Computed values

GeMgO8P2 in C2/m, +1% uniaxial strain along [001] / HSE06+BSE / binding energy of the lowest direct exciton: 0.838 eV / refractive index at 589 nm with excitons: 1.780
As2NbSi2Zr in P4mm, on the lattice of TiNbSi2As2 / DFT-PBEsol / density of states within about 0.2 eV of the Fermi level: 0.265 states/eV per atom / Drude plasma energy (mean over directions): 3.822 eV / Drude plasma energy (in the basal plane): 4.365 eV / Drude plasma energy (along c): 2.390 eV / resistivity times mean free path, ρλ (mean over directions): 20.02 10⁻¹⁶ Ω m² / resistivity times mean free path, ρλ (in the basal plane): 15.75 10⁻¹⁶ Ω m²
MgP2Si in Cm / DFT-r2SCAN / volume: 21 Å³ per atom [experiment: MgP2Si (I-42d): volume 20.65 Å³/atom (diffraction)]
intermetallic BaNi3 in R-3m, -1% uniaxial strain along [0001] / OFR2 / volume: 19 Å³ per atom
intermetallic SrMg2In in F-43m / PET-OMAD-S (machine-learned potential) / volume: 26 Å³ per atom
GeO4Sr2 in Ama2, -3% biaxial strain in the (010) plane / DFT-r2SCAN / volume: 15 Å³ per atom
NbSiC in P4/nmm / PET-MAD-S 1.6 (machine-learned potential) / volume: 12 Å³ per atom
YZn2Ge in P4/mmm / DFT-PBEsol / elastic Debye temperature: 355.2 K
Br2I4NaRb2Rh in C2/m, at 4 GPa / HISS / calculated band gap: 2.1 eV
InSnAs in F-43m / PBEsol+D3(BJ) / volume: 27 Å³ per atom
Br3ClH3I2Li3 in Cm, +1% biaxial strain in the (001) plane, other dimensions held / DFT-r2SCAN / calculated smallest direct gap: 4.552 eV
Cl2H5N in Imm2 / rVV10 (remark: doubtful) / hole mass (harmonic mean over directions): 4.145 m_e
intermetallic IrSn2 in I4/mcm / DFT-r2SCAN / density of states within about 0.2 eV of the Fermi level: 0.332 states/eV per atom / Drude plasma energy (mean over directions): 5.134 eV / Drude plasma energy (in the basal plane): 5.603 eV / Drude plasma energy (along c): 4.035 eV / resistivity times mean free path, ρλ (mean over directions): 16.60 10⁻¹⁶ Ω m² / resistivity times mean free path, ρλ (in the basal plane): 14.48 10⁻¹⁶ Ω m²
magnesium lead tin sulfide (Mg2Pb2SnS5) in R3m, +2.4% uniaxial strain along [0001] / DFT-PBEsol / lowest optical phonon at the zone centre (negative if imaginary): 36.37 cm⁻¹
ReB2-type B2Ru / HSEsol (remark: without LO-TO splitting) / top optical phonon: 750 cm⁻¹
lanthanum scandium oxide (LaScO3) in R-3 / DFT-PBEsol / calculated band gap: 3.9 eV [experiment: LaScO3 (Pnma): band gap 6.0 eV (onset of optical conductivity)]
intermetallic HfCu4Zn in F-43m / DFT (LDA) / density of states within about 0.2 eV of the Fermi level: 0.200 states/eV per atom
K2GeH6 in Fm-3m / DFT (LDA) / mean electron mass: 0.37 electron masses
Al2GaLa3Y3Zn3 in Imm2 / DFT-HSE06 / energy of formation: -0.5 eV per atom
CsH2I in Pmmn / DD-r²SCANH / calculated smallest direct gap: 7.142 eV
SrMgAgSn2 in I-4m2, -3% uniaxial strain along [001] / HSE03 / density of states within about 0.2 eV of the Fermi level: 0.206 states/eV per atom / uniaxial stress, positive in tension: -2.548 GPa
As5B4Ga in Cm / PET-MAD-S 1.6 (machine-learned potential) / shear modulus (Hill average): 95.78 GPa / Young's modulus (Hill average): 224.9 GPa / Poisson's ratio (Hill average): 0.174 / Vickers hardness (empirical estimate): 14.46 GPa / longitudinal speed of sound in a polycrystal: 6.753 km/s / transverse speed of sound in a polycrystal: 4.243 km/s
AsGa3InNP2 in Pmm2, +3% biaxial strain in the (001) plane, other dimensions held / DFT-PBEsol / energy relative to the unstrained cell: 20.11 meV/atom / mean in-plane stress, positive in tension: 5.187 GPa
cuprite Cu2O, +2.25% uniaxial strain along [111] / N12 / calculated band gap: 0.6 eV [experiment: unstrained Cu2O (Pn-3m): band gap 2.1 eV (298 K)]